FeB-type hafnium monosilicide, pressure: 2.5 GPa by r²SCAN => lattice constant a 6.827 Å, lattice constant b 3.754 Å, lattice constant c 5.202 Å, density 10.29 g/cm³, mean distance to the nearest neighbour 2.564 Å, shortest distance from Si to its first shell of neighbours 2.440 Å [observed: HfSi (FeB type, Pnma) at ambient pressure: density 10.27 g/cm³; HfSi (Pnma): a = 6.889, b = 3.772, c = 5.223 Å (diffraction, on the paper's own axes)]